Simulation summary

At the DFT-r2SCAN level, InBAs$_{2}$ (Cm) shows a cell volume per atom of 20.7 A^3/atom.
According to HSE06+D3(BJ), SiO$_{2}$ (P-3m1) has a cell volume per atom of 9.1 A^3/atom. As measured, SiO2 (P3221) has a volume of 13.03 Å³/atom (diffraction).
According to rev-vdW-DF2, NbS2 (R3m) has a cell volume per atom of 18.9 A^3/atom.
At the DFT-r2SCAN level, Ti$_{3}$NbRu$_{3}$Co (P4mm) shows a cell volume per atom of 14.5 A^3/atom.
At the DFT-PBEsol level, Ti$_{3}$Pd$_{4}$ (I4/mmm) shows a cell volume per atom of 15.2 A^3/atom.
At the DFT-r2SCAN level, Hg3S2Se (I-4m2) shows a cell volume per atom of 27.3 A^3/atom.
At the DFT-r2SCAN level, Mn$_{3}$Co$_{2}$PtIr$_{2}$ (Fmm2) (remark: not the ground state; doubtful: the cells may be in different spin or electronic states, so their differences needn't come from the stated change) shows a cell volume per atom of 13.6 A^3/atom.
At the PET-MAD-S 1.6 (machine-learned potential) level, BaAgAlF$_{6}$ (P312) shows a cell volume per atom of 16.3 A^3/atom.
According to DFT-PBEsol, Zr$_{6}$Ge$_{2}$N (P-31m) (+2% isotropic strain within the (11-20) plane) has a cell volume per atom of 20.2 A^3/atom.
At the rVV10 level, C$_{10}$H$_{12}$N$_{2}$O$_{8}$S$_{2}$ (P-1) shows a cell volume per atom of 10.3 A^3/atom. Experimentally, C10H12N2O8S2 (P-1) has a volume of 10.53 Å³/atom (diffraction).
At the PET-OMat-S (machine-learned potential) level, MgZnO$_{2}$ (Cm) (+1.6% isotropic strain within the (001) plane) shows a cell volume per atom of 12.5 A^3/atom.
At the SCAN+rVV10 level, BiNi$_{2}$GaO$_{6}$ (R3) (remark: doubtful) shows a cell volume per atom of 10.5 A^3/atom.